Computed values

Y2C2IBr (Cm), sheet, 1 layer | LDA | DOS within ~0.2 eV of E_F: 0.278 states/eV per atom
InGa2N3 (No. 8) | HSEsol | computed largest E_g near the Fermi energy: 1.760 eV | computed occupied-unoccupied gap: 1.760 eV
TaCoSb (F-43m), (110) surface, 6.3 Å film | GGA-PBE | mean NN distance: 2.520 angstrom | slab thickness between the outermost nuclei: 4.616 angstrom | closest atom–atom distance: 2.451 angstrom
Al2Cu (No. 164), neutral carbon interstitial, Al-rich environment, 27 atoms per supercell | LDA (remark: doubtful: it includes the strain energy of another functional's geometry) | energy of formation: 1.50 eV
rhombohedral K2Sn2O3 | PBE0@PBE | computed band gap: 2.35 eV
GeSi5N8 (No. 6), neutral nitrogen self-interstitial, 28-site supercell, all Δμ = 0 relative to the elemental phases | GGA-PBEsol (remark: doubtful: it includes the strain energy of another functional's geometry) | energy of formation: 4.93 eV
Hf2CN (No. 164) | GGA-PBEsol | mean atomic volume: 11.9 A^3/atom
TaNbFe4Al2 (R-3m), (11-20) surface, 8.4 Å film | optB88-vdW (remark: doubtful) | WF: 4.39 eV
MgZnSe2 (R-3m), Br substituting for Se, 1 in 26 | GGA-PBEsol (remark: doubtful) | ΔE_sub: -0.70 eV
InAlP2 (No. 8) | HSE06@PBE | computed band gap: 2.05 eV [measured: Al0.5In0.5P (alloy, F-43m): smallest direct gap = 2.61 eV (film, 6e+17 carriers per cm³, p-type cladding layer in laser structure, photoreflectance)]
rock-salt sodium bromide (110) (No. 225), 8.5-Å-thick slab | PBE+D4 | valence band maximum below the vacuum level: 6.02 eV
LaSO (110) (No. 64), 10.7-Å-thick slab | GGA-PBEsol | mean NN distance: 2.209 angstrom | slab thickness between the outermost nuclei: 9.674 angstrom | closest atom–atom distance: 2.100 angstrom
2H-aluminum phosphide | LDA | mean atomic volume: 20.0 A^3/atom
Sr2H2BrCl (No. 99) | r²SCAN (remark: doubtful) | direction-averaged hole mass m_h (harmonic mean): 1.944 m_e
β-Si3N4 (P63/m), (0001) surface, 7.3 Å film | LDA | computed band gap: 1.86 eV [measured: bulk Si3N4 (cubic spinel, Fd-3m): band gap = 4.8 eV (powder, soft X-ray absorption and emission spectroscopy)]
TaNbC2 (P-6m2) | MACE-MPA-0 (machine-learned potential) | mean atomic volume: 11.7 A^3/atom
NbWSSe3 (P3m1), neutral Nb vacancy, 24-atom cell, from the pure elements | PET-MAD-S 1.6 (machine-learned potential) (remark: doubtful: it includes the strain energy of another functional's geometry) | energy of formation: 5.06 eV
Au2CdInSn (No. 187) | r²SCAN | DOS within ~0.4 eV of E_F: 0.331 states/eV per atom
Bi3SbTe6, bromine replacing tellurium (site 4 of 6) in a sheet, 1/12 substitution | optB86b-vdW | WF: 4.42 eV
zinc tungstate (No. 13), niobium replacing tungsten, 1/4 substitution | GGA-PBE | computed largest E_g near the Fermi energy: 2.881 eV | computed occupied-unoccupied gap: 0.000 eV
NbVW2 (No. 10), rhenium replacing tungsten (next to 4 V and 4 W), 25% Re substitution | r²SCAN+SOC | DOS within ~0.4 eV of E_F: 0.609 states/eV per atom
Mg2ZnSi2GeP6 (Cm) | SevenNet-l3i5 (machine-learned potential) | mean atomic volume: 21.5 A^3/atom
rock-salt CdS (Fm-3m), (110) surface, 5.7 Å film | LDA (remark: doubtful: it includes the strain energy of another functional's geometry) | surface energy: 0.95 J/m2
antifluorite rubidium telluride, sulfur replacing tellurium, 1/8 substitution | r²SCAN | ΔE_sub: 0.16 eV
half-Heusler YNiSb, neutral vacancy on the antimony sublattice, 24-site supercell, all Δμ = 0 relative to the elemental phases | PET-OMat-S (machine-learned potential) | energy of formation: 4.41 eV
CuAlH4 (100) (No. 65), 11.8-Å-thick slab | PBE+D3(BJ) | WF: 4.20 eV
indium monoselenide (No. 160) | HSE03 | computed band gap: 0.89 eV [measured: band gap = 1.26 eV (300 K, Photoluminescence)]
Pb4SnSe5 (11-20) (No. 166), 8.7-Å-thick slab | GGA-PBE | valence band maximum below the vacuum level: 4.60 eV
Hf4Te7Se, 2D slab | MACE-MPA-0 (machine-learned potential) (remark: doubtful: the cell and its end members may not have kept one structure) | mixing enthalpy ΔH_mix with respect to HfSe2 and HfTe2 in the same 2D structure: -0.337 meV/atom
Heusler LuCu2In (110), 6.8-Å-thick slab | GGA-PBEsol | DOS within ~0.2 eV of E_F: 0.585 states/eV per atom
TaNbAs4 (010) (No. 8), 6.7-Å-thick slab | r²SCAN (remark: doubtful) | WF: 4.64 eV
Mn3S2Se (No. 71) | LDA (remark: doubtful) | DOS within ~0.2 eV of E_F: 0.772 states/eV per atom